Computed values

formula & symmetry & system & theory & calculated bandgap energy [eV] & experiment \\
\hline
corundum-type In2O3 & R-3c, no. 167 & - & PBEsol & 1.17 & optical gap 3.7 eV (corundum (α)) \\
InGa3Se4 & Cm & - & rev-vdW-DF2 & 0.43 & - \\
NiCu (1 0 0) & C2/m, no. 12 & film 13.6 angstroms in thickness & PBEsol & 0.00 & - \\
TlGaSeTe & R3m, no. 160 & two-dimensional crystal, 1 ML & HSEsol & 1.89 & - \\
akimotoite (MgSiO3) & R-3 & (0001) surface, 9.1 Å film & PBEsol & 4.08 & bulk MgSiO3 (enstatite, Pbca): band gap 8.8 eV (300 K, normal-incidence specular reflectance) \\
MgO & Fm-3m & - & r²SCAN & 5.98 & band gap 8.0 eV (probably optical gap) \\
MgHf2N3I (1 1 0) & P4/mmm, no. 123 & film 9.0 angstroms in thickness & LDA & 0.00 & - \\
α-PbO2-type GeO2 (1 0 0) & - & film 6.6 angstroms in thickness & PBE+D3 & 1.84 & bulk GeO2 (rutile, P42/mnm): band gap 4.68 eV (10 K, optical absorption) \\
InGaAlN3 (0 1 0) & Cm, no. 8 & film 8.1 angstroms in thickness & HSE06@PBE & 2.26 & - \\
LaCuO3 (11-20) & R-3c, no. 167 & film 8.2 angstroms in thickness & PBEsol & 0.00 & - \\
SiGeN2O & Cc, no. 9 & - & HSE06@PBE & 5.20 & - \\
Ag (11-20) & R-3m, no. 166 & film 7.2 angstroms in thickness & r2SCAN+rVV10 & 0.00 & bulk Ag (Fm-3m): band gap 0 eV (a metal, no gap) \\